* potassium lithium fluoride KLi2F3 [Immm, no. 71], (010)-plane biaxial strain: +1.6%, cell clamped out of plane: GGA-PBEsol E_strained − E_unstrained 1.983 meV/atom, avg. in-plane stress (+ = tension) 1.656 GPa
* calcium bismuth oxide Ca4Bi6O13 [Amm2, no. 38]: TASK calculated band-gap energy 2.94 eV [experiment: band gap 2.82 eV (powder, diffuse reflectance)]
* intermetallic VPd2Cu [P4/mmm, no. 123]: r²SCAN elastic-constant Debye temperature TD 379.5 K
* zirconium tantalum aluminum carbide ZrTaAlC [P-6m2, no. 187]: PET-MAD-S 1.6 (machine-learned potential) lowest optical phonon frequency at Γ (imaginary shown as negative) 65.31 cm⁻¹
* chromium molybdenum osmium silicide CrMo2Os6Si3 [Immm, no. 71]: GGA-PBEsol bulk modulus B 312 GPa
* Cd2Zn3S2Te3 [R3m, no. 160], pressure: 1.5 GPa: GGA-PBEsol volume 25.9 A^3/atom
* Mg2HfZrN4 [P2/m]: r²SCAN (remark: doubtful) conduction-band effective mass 0.37 m0
* magnesium indium aluminum oxide Mg2In3AlO8 [R-3m, no. 166]: GW (G0W0@r2SCAN) calculated smallest valence-to-conduction band gap at the same k-point 4.125 eV
* Al6GaSb3As4 [R3m]: SevenNet-l3i5 (machine-learned potential) lowest optical phonon frequency at Γ (imaginary shown as negative) 29.79 cm⁻¹
* barium strontium gallium germanide BaSrGa2Ge2 [P4mm, no. 99]: SevenNet-0 (machine-learned potential) (remark: without LO-TO splitting) highest optical phonon frequency at Γ 119 cm⁻¹
* intermetallic Nb3Zn2 [I4/mmm, no. 139]: MACE-MPA-0 (machine-learned potential) elastic modulus C44 22.09 GPa, Voigt-Reuss-Hill Poisson ratio ν_VRH 0.377
* gold rhodium telluride AuRhTe2 [R-3m, no. 166]: GGA-PBEsol density of electronic states g(E) within roughly 0.2 eV on either side of the Fermi level 0.221 states/eV per atom, mean Fermi speed 3.956 10⁵ m/s, isotropic shear modulus μ (Hill approximation) 18.43 GPa, VRH Young's modulus 51.33 GPa, elastic modulus C11 92.39 GPa, elastic modulus C12 50.10 GPa
* MgZn4S5 [I-4m2]: GGA-PBEsol (remark: without LO-TO splitting) highest optical phonon frequency at Γ 405 cm⁻¹
* intermetallic TaIrZn [Imm2, no. 44]: optB86b-vdW (remark: doubtful: it includes the strain energy of another functional's geometry) formation enthalpy -0.33 eV per atom
* ordered Hf0.5Zr0.5N [P-3m1, no. 164]: r²SCAN a-axis lattice constant 3.165 Å, unit cell dimension c 10.91 Å, D_calc 10.45 g cm⁻³, mean distance to the closest neighbouring atom 2.273 Å
* cerium copper germanide CeCuGe [P6_3/mmc, no. 194], under biaxial strain of +1.6% in the (0001) plane: r²SCAN (remark: doubtful: the run may have ended in a false, metastable or unconverged electronic or spin state) volume 21.3 A^3/atom [experiment: unstrained CeCuGe (P63/mmc): volume 21.15 Å³/atom (diffraction)]